Computed values

* B3 O6 Y1 [C2]: r2SCAN meta-GGA formation energy -2.85 eV atom⁻¹
* K2 Na1 Sb1 [F-43m]: HSEsol formation energy -0.47 eV atom⁻¹
* Mg1 N2 Ti1 [P3m1]: DFT (PBE) formation energy -1.17 eV atom⁻¹
* Ni1 Sn1 Zr1 [P6₃/mmc]: r2SCAN meta-GGA formation energy -0.49 eV atom⁻¹
* Mn2 S2 Se2 Sn1 [Cmmm]: r2SCAN meta-GGA formation energy -0.77 eV atom⁻¹
* Co3 Si1 U2 [P6₃/mmc]: r2SCAN meta-GGA formation energy -0.39 eV atom⁻¹
* N4 S1 U3 [R-3m]: HSE06 hybrid DFT formation energy -1.84 eV atom⁻¹
* F6 Mn2 Na1 [P2₁/c]: r2SCAN meta-GGA formation energy -2.92 eV atom⁻¹
* Cl2 V1 [Pmma]: HSE06 hybrid DFT formation energy -1.74 eV atom⁻¹ [lab value: Cl2 V1 (P-3m1): formation enthalpy = -452 kJ/mol (298 K)]
* Hf2TeO6 [P21/c]: r2SCAN meta-GGA formation energy -2.87 eV atom⁻¹
* Co9NiH2 [P4/m]: r2SCAN meta-GGA formation energy 0.06 eV atom⁻¹
* MgSiO2(OH)2 [Pm]: r2SCAN meta-GGA formation energy -2.20 eV atom⁻¹
* B6 Nb1 Ti2 [P6/mmm]: DFT (PBE) formation energy -0.96 eV atom⁻¹
* Br6 Cu2 Mn1 [C2/m]: r2SCAN+U+rVV10 formation energy -0.62 eV atom⁻¹
* Cl3 Fe1 [P6₃/mcm]: r2SCAN+rVV10 formation energy -1.10 eV atom⁻¹ [lab value: Cl3 Fe1 (molysite, R-3): formation enthalpy = -399.5 kJ/mol, or -1.035 eV/atom (298.15 K)]
* Ag3 S4 Sb1 [I-42m]: r2SCAN+rVV10 formation energy -0.15 eV atom⁻¹
* Cs1 Na3 O4 Si1 [C2/c]: r2SCAN meta-GGA formation energy -2.22 eV atom⁻¹
* B4 Ca1 O7 [Pnma]: r2SCAN meta-GGA formation energy -2.79 eV atom⁻¹ [lab value: B4 Ca1 O7 (P21/c): formation enthalpy = -798.8 kcal/mol (single crystal, 298 K)]
* Br1 Cs1 F2 [P4/mmm]: r2SCAN meta-GGA formation energy -1.87 eV atom⁻¹
* Ac1 Ge2 [P6/mmm]: DFT (PBE) formation energy -0.61 eV atom⁻¹
* CoMnO4H [P21212]: r2SCAN meta-GGA formation energy -1.53 eV atom⁻¹
* orthoferrite SmFeO₃: HSE06 hybrid DFT formation energy -2.73 eV atom⁻¹ [lab value: formation enthalpy = -1367 kJ/mol (compiled experimental thermochemistry)]
* Ba1 F6 Na1 Y1 [P-6]: r2SCAN meta-GGA formation energy -4.03 eV atom⁻¹
* Ga1 In1 S4 Si1 [I-4]: r2SCAN meta-GGA formation energy -0.70 eV atom⁻¹
* Ba1 Cr1 H1 O2 [Ama2]: r2SCAN meta-GGA formation energy -2.11 eV atom⁻¹
* Mn2(BF4)F3 [C2]: r2SCAN+U+rVV10 formation energy -2.97 eV atom⁻¹
* Sc4 Si3 Y1 [Cmcm]: DFT (PBE) formation energy -0.76 eV atom⁻¹
* Al1 Cr1 Cu2 O4 [P-3m1]: r2SCAN+U formation energy -2.04 eV atom⁻¹
* Bi3 O8 Pb1 [C2]: r2SCAN meta-GGA formation energy -0.97 eV atom⁻¹
* As1 Dy1 Te1 [Pnma]: r2SCAN meta-GGA formation energy -1.36 eV atom⁻¹
* Na₃(HSO₄)(SO₄)·H₂O [P1]: r2SCAN meta-GGA formation energy -1.63 eV atom⁻¹
* Cu2 S4 Sn1 Tl2 [C222]: HSEsol formation energy -0.38 eV atom⁻¹